Computed values

Calculations on a neutral Sb-on-Al antisite defect (Sb_Al) (site 2 of 3) in indium gallium aluminum antimonide (In₂Ga₂Al₃Sb₇) (P1, #1) (simulation box of 28 atoms) with r2SCAN yield an average outward movement of the atoms coordinating the defect site of 0.262 angstrom and a maximum change in position of a host atom of 0.369 angstrom.
With r2SCAN, we obtain for hafnium zirconium niobium nitride (Hf₂ZrNbN₄) (R3̄m, #166) a lattice constant a of 3.186 angstrom, a c lattice constant of 31.44 angstrom, a ρ of 10.76 g/cc, an average distance from each atom to its closest neighbor of 2.240 angstrom and a minimum atomic pair distance r_min of 2.219 angstrom.
With HISS, we obtain for a Te-for-P substitution (Te_P) (next to 3 Cu and 6 Mn) in lanthanum copper manganese phosphide (La₂Cu₉Mn₃P₇) (P6̄, #174) (substitution level 1/14) (remark: not the ground state) a net spin magnetization integrated over the cell of 29.13 μB and a maximum local spin moment of 4.413 μB.
With PET-MAD-S 1.6 (machine-learned potential), we obtain for the (001) face of intermetallic Pd₆Au₅Ag (P2/m, #10) (20.6 Å slab) a specific surface energy of 1.20 J/m2.
Calculations on a P-for-S substitution (P_S) in cobalt aluminum sulfide (CoAl₂S₄) (I4₁/amd, #141) (substitution level 1/16) with OFR2 (remark: not the ground state; doubtful: the moment doesn't fit the electron count, so bands are partly filled on this k-mesh) yield a net spin magnetization integrated over the cell of 11.22 μB and a maximum local spin moment of 2.330 μB.
Calculations on intermetallic MoFe₂Co₂ (P1̄, #2) with EAM (force field) yield a volume of 12.2 Å³/atom.
Experimentally, Cu3PSe4 (Pmn21) has an optical gap of 1.4 eV (at room temperature, by diffuse reflectance, on a powder). With HSE06, we obtain for Cu3PSe4 (Pmn21) (remark: doubtful: the result may owe much to the strain of another method's geometry) a theoretical largest E_g near the Fermi energy of 1.084 eV and a theoretical ε(lowest unoccupied) − ε(highest occupied) of 1.084 eV.
With r2SCAN, we obtain for Lu substituting for Nb in NbIr (P4/mmm) (12.5% Lu) a lattice constant a of 2.921 angstrom, a c lattice constant of 3.795 angstrom, a ⟨d_NN⟩ (dopant site, 12-fold coordination) of 2.906 angstrom and a volumetric strain based on volume per atom of 2.185 %.
With GAM, we obtain for the neutral In vacancy (V_In) in gold indium germanide (Au₅InGe) (P4/mmm, #123) (simulation box of 28 atoms) a N(E) within ~0.4 eV of E_F of 0.341 states/eV per atom.
With GAM, we obtain for RbScTe2 (P63/mmc) a mean clamped-ion dielectric constant of 8.164 and a directionally averaged long-wavelength refractive index of 2.857.
With LDA, we obtain for intermetallic Y₃Zn₂Ag (P3̄m1, #164) a N(E) within ~0.4 eV of E_F of 0.943 states/eV per atom and a mixing enthalpy with respect to Pm3̄m YAg and Pm3̄m YZn of 4.474 meV atom⁻¹.
Calculations on a freestanding sheet of scandium hafnium telluride (ScHf₃Te₈) (C2/m, #12) (1 ML) with rVV10 yield a N(E) within ~0.2 eV of E_F of 0.211 states/eV per atom.
When AgAl (R-3m) is measured, the volume is 17.18 Å³/atom (diffraction). Calculations on AgAl (Pm-3m) with GAM yield a volume of 17.0 Å³/atom.
With PBEsol, we obtain for a Co-for-Ti substitution (Co_Ti) in D019 Ti₃In (substitution level 1/18) an energy of substitution of 0.62 eV.
Calculations on a freestanding sheet of LuH₂Br with HSE12 yield a conduction band minimum below the vacuum level of 2.71 eV.
With r2SCAN, we obtain for the (110) face of intermetallic PdCuZnAl (F4̄3m, #216) (4.2 Å slab) an average distance from each atom to its closest neighbor of 2.543 angstrom, a slab thickness between the outermost nuclei of 2.295 angstrom and a minimum atomic pair distance r_min of 2.525 angstrom.